Simulation summary

AMSET (on HSE06's bands) predicts that Y6MgC3S4 (space group R-3m) (wavelength: 850, thickness: 600, diameter: 5, bias: 1.2, gap: HSE06, bands: hse06) has a mobility of electrons in the photodiode of 243.4 cm²/(V s) and a mobility of holes in the photodiode of 51.4 cm²/(V s). DFT (r2SCAN) predicts that the (001) surface of Hf2SiAsTe2 (space group P-4m2) has a work function of 4.4 eV. r²SCAN+rVV10 predicts that VTcTe (space group F-43m) has a shear modulus of 45 GPa and a Young's modulus of 123 GPa. HSE06, on the structure from r²SCAN+rVV10 gives wurtzite InSb an electronic permittivity in HSE06 of 13.21. When InSb (F-43m) is measured, the electronic permittivity is 15.7 (optical dielectric constant). r²SCAN+rVV10 gives the (010) surface of OsAlP (space group Aea2) a surface energy of 2.3 J/m². r²SCAN, for the best-conducting or the mean polarisation predicts that CaHf2N3 (space group P-3m1) has a photon energy at which transitions between bands give an ε2 of 1 for the best-conducting or the mean polarisation of 0.61 eV and an energy of the lowest plasmon for the best-conducting or the mean polarisation of 2.01 eV. r²SCANh gives La14Ti12O45 (space group P312) a net moment of 0.0 μB per atom. strained cells' levels (r²SCAN, without spin-orbit coupling) predicts that CdZnSbAs (space group P212121) (temperature: 600, bands: hse06, carriers: holes, doping: 19) has a holes' deformation potential of 1.7 eV. Boltzmann equation in r²SCAN predicts that BaSr3In8Ge15 (space group R3) (temperature: 300) has a mean lattice thermal conductivity at 300 K by the Boltzmann equation in r2SCAN of 0.27 W/(m K), a lattice thermal conductivity in its worst direction at 300 K by the Boltzmann equation in r2SCAN of 0.26 W/(m K), a ratio of the best direction's lattice thermal conductivity to the worst's at 300 K by the Boltzmann equation in r2SCAN of 1.16, a mean width of the phonons, as a share of their frequency, at 300 K by the Boltzmann equation in r2SCAN of 5.93 % and a share of the lattice thermal conductivity that is tunnelling between modes at 300 K by the Boltzmann equation in r2SCAN of 72.59 %. Eliashberg theory (on r²SCAN's linear response, with PBEsol's spin-orbit correction) predicts that CoMoTe4 (space group P3m1) (spin-orbit: if heavy) has a superconducting temperature by isotropic Eliashberg theory of 3.2 K, a superconducting temperature by anisotropic Eliashberg theory in r2SCAN, with any correction for spin-orbit coupling of 3.2 K, an electron-phonon coupling λ of 0.78, a logarithmic mean energy of the phonons that couple in r2SCAN, with any correction for spin-orbit coupling of 8.5 meV, a Sommerfeld coefficient γ in r2SCAN, with any correction for spin-orbit coupling of 7.52 mJ/(mol K²) and a London penetration depth without defects in r2SCAN, with any correction for spin-orbit coupling of 121 nm. hybrid DFT (HSE06) gives SmPaO4 (space group P4/mmm) a density of 9.37 g/cm³ and an energy above competing phases of 19 meV/atom. DFT (r2SCAN) gives TaW3C4 (space group P-6m2) a net moment of 0.0 μB per atom. DFT (r2SCAN) gives YGa2 (space group P6/mmm) an energy of formation of -0.8 eV per atom. Measurements on it find a formation enthalpy of -204 kJ/mol (give or take 0.024, by direct synthesis calorimetry). vdW-DF3-opt2 predicts that NbWS4 (space group P-6m2) has a net moment of 0.0 μB per atom. DFT (r2SCAN) gives CaErSe2 (space group P4/mmm) an energy of formation of -2.1 eV per atom. strained cells' levels (r²SCAN, without spin-orbit coupling) predicts that Cs2VSbO6 (space group Pnma) (temperature: 900, bands: hse06, carriers: electrons, doping: 19) has an electrons' deformation potential of 2.7 eV. DFT (r2SCAN) gives vaterite LuBO3 (31-1) (space group C2/c) a surface energy of 1.0 J/m². DFT (r2SCAN) gives Ba2InUS6 (space group Pmn21) a computed band gap of 1.1 eV. PBEsol+U predicts that CaCrP2O7 (space group Cc) has a static permittivity of 10. r²SCANh gives MgAu2O4 (space group I4_1/a) a volume of 12 Å³ per atom. r²SCAN+rVV10 predicts that YRu3B2 (21-31) (space group P6/mmm) has a work function of 4.1 eV. DFT (r2SCAN) predicts that Hf4Ta8BiSb2As (space group Pmm2) has a net moment of 0.0 μB per atom. r²SCAN+U gives Bi2MnO4 (space group P2_1/c) a bulk modulus of 36 GPa. DFT (r2SCAN) gives NaBiInF6 (space group F-43m) a density of 4.27 g/cm³, an energy above competing phases of 324 meV/atom, a cohesive energy of 3.59 eV/atom and a states at Fermi level of 0.28 per eV per atom.